Calculated properties

Ag₂CdO₄ (I4₁/a)
functional: r2SCAN
V/N: 12.4 Å^3/atom

CoSn (Cmcm)
functional: PBEsol
V/N: 16.4 Å^3/atom

half-Heusler LiAlSn
functional: PBEsol
V/N: 21.7 Å^3/atom

Sn₇STe₆ (R-3m)
functional: r2SCAN
V/N: 31.1 Å^3/atom

Na₄Ta₃NbO₁₂ (Im-3m)
functional: PBEsol
V/N: 12.3 Å^3/atom

Y₃Zr (Pm-3m)
functional: rev-vdW-DF2
V/N: 28.8 Å^3/atom

Zr₆CN₅ (P4/mmm)
functional: r2SCAN+rVV10
V/N: 12.2 Å^3/atom

NbRu (Cmmm)
functional: r2SCAN+SOC
V/N: 15.8 Å^3/atom
observed: NbRu (P4/mmm): volume = 15.21 Å³/atom (diffraction)

Mn₂Ge (P6₃/mmc)
functional: MS1
remark: doubtful
V/N: 13.2 Å^3/atom

Ba₂AsCl (P4/mmm)
functional: vdW-DF2
V/N: 38.3 Å^3/atom

In₃Al₄P₄Sb₃ (R3m)
functional: PBEsol
V/N: 25.9 Å^3/atom

BaMnCoP₂ (I-4m2)
functional: PBEsol
V/N: 17.3 Å^3/atom

RbNaZn₂P₂ (P4mm)
functional: r2SCAN+D4
V/N: 22.5 Å^3/atom

ZnCdSn₂P₃As (P1), +2% biaxial strain parallel to (001)
functional: r2SCAN
V/N: 25.1 Å^3/atom

Ti3AuN (Pm-3m)
functional: HSE06
V/N: 13.8 Å^3/atom

HfNbPd (P4/nmm)
functional: optB88-vdW
V/N: 18.3 Å^3/atom

FrCs₄HBr₄ (I4/m), uniaxial strain ∥ [100]: +3%
functional: r2SCAN
V/N: 47.6 Å^3/atom

BaAg2GaGe (I-4m2)
functional: MS-PBEl
V/N: 23.8 Å^3/atom

LiTiIrSi (F-43m)
functional: mBEEF
V/N: 12.9 Å^3/atom

TiNb₅In₂ (I4/mmm)
functional: r2SCAN
V/N: 18.6 Å^3/atom

Ta2ZrC2Si (I4mm)
functional: PET-MAD-S 1.6 (machine-learned potential)
V/N: 14.2 Å^3/atom

Sr₅Ca₃N₄Se (Cm)
functional: PBEsol
V/N: 24.9 Å^3/atom

NbCr₂C₂ (R-3m), uniaxial strain ∥ [1-100]: -0.75%
functional: r2SCAN
V/N: 10.5 Å^3/atom

Ga₃AlPAs₃ (R3m)
functional: HSE06
V/N: 22.3 Å^3/atom

Pd₂NiAl₃ (P4/mmm)
functional: PBEsol
V/N: 13.3 Å^3/atom

HfTa3Ga4Sb4 (I4mm)
functional: PET-MAD-S 1.6 (machine-learned potential)
V/N: 19.7 Å^3/atom

Ti2Ru3In (P4/mmm)
functional: PET-MAD-S 1.6 (machine-learned potential)
V/N: 15.2 Å^3/atom

CaPtGe (Imm2), at 1.5 GPa
functional: r2SCAN
V/N: 19.5 Å^3/atom
observed: CaPtGe (Pnma) at ambient pressure: volume = 19.59 Å³/atom (diffraction)

In₅Ga₂N₇ (R3m)
functional: PET-OMAD-S (machine-learned potential)
V/N: 14.3 Å^3/atom

RbNaSe (P4/nmm)
functional: LDA
V/N: 28.4 Å^3/atom

LaYGeMoO₈ (I-4)
functional: r2SCAN
V/N: 12.8 Å^3/atom

TiNb₂Sn (Ama2)
functional: r2SCAN
V/N: 18.4 Å^3/atom